First-principles data

With WC, we obtain for Cu2 Li1 S2 Se2 Ta1 (space group P2, No. 3) (remark: doubtful) an electron band mass of 1.00 m_0.
Calculations on Ag2 Al5 Ni1 (space group R3m, No. 160) with EAM (force field) yield a wavenumber of the lowest-lying optical phonon at the Brillouin zone centre (negative if imaginary) of 33.27 1/cm.
Calculations on a (101)-oriented Co4 Pt3 surface (space group I4/mmm, No. 139) (t_film = 7.9 Å) with r2SCAN yield a net magnetic moment μ of 1.28 μB/atom.
With N12, we obtain for a neutral Ni-site vacancy (site 1 of 2) in Au1 Cu1 Ni2 (space group I-4m2, No. 119) (32-atom supercell) an average DOS within approximately ±0.4 eV of the Fermi level of 1.353 states/eV per atom, a spin polarisation of the electronic states near the Fermi level of -19.74 %, a cell spin magnetic moment of 2.958 μB and a maximum local spin moment of 0.222 μB.
With HSEsol, we obtain for a (110)-oriented Cu5 Rh2 surface (space group C2/c, No. 15) (t_film = 8.3 Å) (remark: doubtful: it includes the strain energy of another functional's geometry) an E_surf of 2.03 J m-2.
Calculations on the (110) surface of TiNb2Mo3 (space group Amm2) (7.8 Å film) with HSE06 yield a vacuum work function of 3.74 eV.
With PET-OMat-S (machine-learned potential), we obtain for Pb substituting for Al (site 2 of 6) in AgCu3Al6 (space group P3m1) (1 in 18) a substitution energy E_sub of 1.13 eV.
Calculations on ordered Cs2Te0.5Se2.5 (space group Cm, No. 8) with PBEsol yield a cell volume per atom of 36.5 Å3/atom.
Calculations on a S dopant on a Se site (6-fold site) in Sc6 Se8 Zr1 (space group I4/mmm, No. 139) (site fraction 1/16) with HSE06 yield a substitution energy E_sub of -0.76 eV.
Calculations on Ag substituting for In (site 2 of 3) in Pt3In2 (space group P63/mmc) (1 in 16) with HISS yield an average DOS within approximately ±0.4 eV of the Fermi level of 0.235 states/eV per atom.
With HSE06, we obtain for a (001)-oriented In1 N1 Y2 surface (space group Cmcm, No. 63) (t_film = 9.6 Å) (remark: doubtful: it includes the strain energy of another functional's geometry) an E_surf of 0.95 J m-2.
With r2SCAN, we obtain for Be1 Cd1 P4 Si2 (space group I-4, No. 82) an electron band mass of 0.34 m_0.
Calculations on a neutral P antisite on the B site (site 5 of 6) in As1 B6 N3 P2 (space group P3m1, No. 156) (supercell size: 48 atoms, reference: pure elements) with r2SCAN+SOC (remark: doubtful: it includes the strain energy of another functional's geometry) yield an energy of formation of 5.52 eV.
With r2SCAN, we obtain for the (110) surface of Ga2V2O7 (space group C2/m) (4.9 Å film) a maximum local spin moment of 0.826 μB.
With HSE06, we obtain for a neutral Pt-site vacancy in Pt1 Sc2 Sn1 (space group P21/m, No. 11) (32-atom supercell) an average DOS within approximately ±0.4 eV of the Fermi level of 0.316 states/eV per atom.
With EAM (force field), we obtain for AgCuAl3 (space group I4mm) a second-order elastic constant C44 of 41.37 GPa and a Voigt-Reuss-Hill Poisson ratio ν_VRH of 0.354.
With r2SCAN, we obtain for a (10-10)-oriented Nb2 Ti1 Zn6 surface (space group P6/mmm, No. 191) (t_film = 18.9 Å) a vacuum work function of 4.79 eV.
With HISS, we obtain for a 2D form of Bi1 Sb1 Sn1 Te4 (space group P2/m, No. 10) (2 layers thick) an electron band mass of 0.11 m_0.
With PET-OMat-S (machine-learned potential), we obtain for a neutral Co-site vacancy in Co1 Mn1 Pt6 (space group P4/mmm, No. 123) (supercell size: 32 atoms, reference: pure elements) (remark: not the ground state) an energy of formation of 0.68 eV.
Calculations on Co substituting for Sn in chalcopyrite ZnSnAs2 (space group I-42d) (1 in 10) with OFR2 yield a cell spin magnetic moment of 1 μB and a maximum local spin moment of 0.975 μB.
With LDA, we obtain for a Bi dopant on a Si site (site 1 of 2) in Mg1 Rh2 Si2 Zn3 (space group P3m1, No. 156) (site fraction 1/8) (remark: doubtful: it includes the strain energy of another functional's geometry) a substitution energy E_sub of 2.29 eV.
Calculations on InGeTe3 (space group R-3) with LDA (remark: doubtful: it includes the strain energy of another functional's geometry) yield a heat of formation of -0.14 eV/atom.
With MGGAC, we obtain for Cs1 La1 Te2 (space group P63/mmc, No. 194) a calculated max. energy gap near EF of 2.375 eV and a calculated HOMO-LUMO energy gap ΔEHL of 2.375 eV.
With HSE06, we obtain for a (101)-oriented slab of lanthanum oxide bromide (ca. 14 Å thick, outermost lanthanum exchanged for antimony) an E_vac − E_VBM of 6.60 eV.
Calculations on As1 Cu1 K1 Rb1 (space group Ama2, No. 40) with PBEsol yield an electron band mass of 0.27 m_0.
With vdW-DF2, we obtain for Bi1 Sc1 Se3 (space group R3m, No. 160) (remark: doubtful: it includes the strain energy of another functional's geometry) a heat of formation of -0.96 eV/atom.
With HSE06, we obtain for a Hg dopant on a Cu site in K2NaCuF6 elpasolite (site fraction 1/4) a calculated max. energy gap near EF of 3.464 eV, a calculated HOMO-LUMO energy gap ΔEHL of 0.997 eV, a cell spin magnetic moment of 7 μB and a maximum local spin moment of 1.210 μB.
With HISS, we obtain for magnesium telluride (space group R-3m, No. 166) a calculated max. energy gap near EF of 3.060 eV and a calculated HOMO-LUMO energy gap ΔEHL of 3.060 eV. As measured, MgTe (phase not stated) has a band gap of 3.6 eV.
Calculations on Hf1 Mo4 N4 Ti3 (space group I4mm, No. 107) with PBEsol yield a heat of formation of -1.18 eV/atom.
Calculations on Ga4B2P4SbAs (space group C222) with r2SCAN+rVV10 yield a calculated band gap of 0.36 eV.
Calculations on B1 gallium mononitride with PET-OMAD-S (machine-learned potential) yield a cell volume per atom of 9.4 Å3/atom. In experiments on GaN (P63mc), the volume is 11.52 Å³/atom (diffraction).
With HSE06, we obtain for a (010)-oriented Sb1 Sc6 Se5 surface (space group C2/m, No. 12) (t_film = 11.6 Å) (remark: doubtful: it includes the strain energy of another functional's geometry) an E_surf of 0.79 J m-2.